Simulation summary

zirconium germanate in P-4m2 / HSEsol / theoretical band gap 2.29 eV
Cu2WS2Se2, 2D sheet, -0.8% in-plane biaxial strain / PW91 / theoretical band gap 1.47 eV
In4P2AsSb in Pmm2 / PBE+D4 / theoretical band gap 0.00 eV
B6N5P in Amm2 / r²SCAN+D3(BJ) / theoretical band gap 0.51 eV
iron in I4/mmm, uniaxial strain ε = +1.2% along [001] / GGA-PBE / theoretical band gap 0.00 eV; vs experiment: unstrained Fe (Im-3m): band gap = 0 eV (a metal, no gap)
Ba2ZrTiO6 in P4/mmm, (110) biaxial strain, ε = +3% / PBE0 / theoretical band gap 4.11 eV; vs experiment: unstrained Ba2ZrTiO6 (alloy, Pm-3m): band gap = 3.3 eV (diffuse reflectance)
sodium arsenide in Fm-3m, uniaxial strain ε = -1% along [110] / optB88-vdW / theoretical band gap 0.23 eV
GeSi2O6 in C222 / GGA-PBE / theoretical band gap 4.60 eV
MgBrI in P3m1, +0.8% uniaxial strain along [11-20] / HSE06@PBE / theoretical band gap 4.16 eV
BaCaZr2O6 in P4/mmm / LAK / theoretical band gap 3.91 eV
Sn5ZnO6 in P4mm / PBE0@PBE / theoretical band gap 1.58 eV
Sn2SO, 2D sheet, +1% in-plane biaxial strain / HSE06@PBE / theoretical band gap 2.11 eV
alpha-cristobalite silica / HSEsol / theoretical band gap 7.31 eV; vs experiment: SiO2 (phase not stated): band gap = 8.8 eV
TiCrC2 in R-3m, uniaxial strain ε = -1.2% along [0001] / GGA-PBE / theoretical band gap 0.00 eV
monoclinic indium monoselenide / MS2 / theoretical band gap 1.25 eV; vs experiment: InSe (γ, R3m): band gap = 1.25 eV (single crystal, 298 K, PL peak energy, exfoliated multilayer flake about 20 nm thick, photoluminescence)
ordered In0.5Ga0.5Se in P3m1, (0001) biaxial strain, ε = +0.75% / r²SCAN+D3(BJ) / theoretical band gap 0.80 eV
CsCl-type cesium bromide / SCAN / theoretical band gap 5.18 eV; vs experiment: band gap = 7.3 eV (CsCl type, mostly low-temperature values)
NiPdSi2 in P21, (100) biaxial strain, ε = +4.5% / r²SCAN / theoretical band gap 0.00 eV
Cd4S3Se in P3m1, -1% biaxial strain in the (0001) plane / GGA-PBE / theoretical band gap 0.71 eV
Li2AsPS6 in Cm, +3% (100) biaxial strain, out-of-plane dimension fixed / HSE06@PBE / theoretical band gap 2.59 eV
MnMoSi2 in P21, keeping the MnMoGe2 lattice / revPBE / theoretical band gap 0.00 eV
sinoite (disilicon dinitride oxide), uniaxial strain ∥ [001]: +1%, transverse dimensions constant / PBEsol+D3 / theoretical band gap 4.76 eV
BaSr2Sn3O9 in P4/mmm / HSE06@PBE / theoretical band gap 2.88 eV
NaLiS2 in P3m1, +1.5% biaxial strain in the (0001) plane, other dimensions held / HSE06@PBE / theoretical band gap 2.32 eV
Mg2Cd2CaZnS6 in Cm / HSE06@PBE / theoretical band gap 3.10 eV
tetragonal rutile tin dioxide / HSEsol / theoretical band gap 2.23 eV; vs experiment: band gap = 3.7 eV (rutile)
tetragonal hafnium oxide / GGA-PBE / theoretical band gap 4.82 eV; vs experiment: HfO2 (phase not stated): band gap = 5.93 eV
Cu3PSb in P3m1, at 2 GPa / GGA-PBE / theoretical band gap 0.00 eV
Na2TaNbO6 in R-3 / GW (G0W0 from PBEsol) / theoretical band gap 3.52 eV
MoSSe, 2D sheet / WC / theoretical band gap 1.56 eV
AuLi2AsSe4 in P-42m / r²SCAN / theoretical band gap 0.00 eV
Hf2ZrS2Se4, sheet, -2% biaxial strain in its plane / HSE06@PBE / theoretical band gap 1.23 eV